DFT results

MgAlGaO4 [Cm] was studied in SevenNet-0 (machine-learned potential), where its mean atomic volume equals 10 Å³/atom.

Within DFT (r2SCAN), Sc5ZrRu6 [Immm] is found to have a mean atomic volume of 16 Å³/atom.

Within DFT-PBEsol, NbWMo2C2 [P2_1] is found to have a mean atomic volume of 13 Å³/atom.

AuAg2In [I-4m2] was studied in DFT-PBEsol, where its mean atomic volume equals 18 Å³/atom.

ordered Mo3Sb0.5As0.5 [Pm-3] was studied in SevenNet-0 (machine-learned potential), where its mean atomic volume equals 16 Å³/atom.

Experiment gives PbBPO5 (P3221) a volume of 11.55 Å³/atom (diffraction). PbBPO5 [P3_221] was studied in DFT-PBEsol, where its mean atomic volume equals 12 Å³/atom.

Within PET-OMAD-S (machine-learned potential), YScTa2Ir4Sb2P2 [Pm] is found to have a mean atomic volume of 19 Å³/atom.

Fe3Pt4Ni2 [C2/m] was studied in MACE-MPA-0 (machine-learned potential), where its mean atomic volume equals 14 Å³/atom.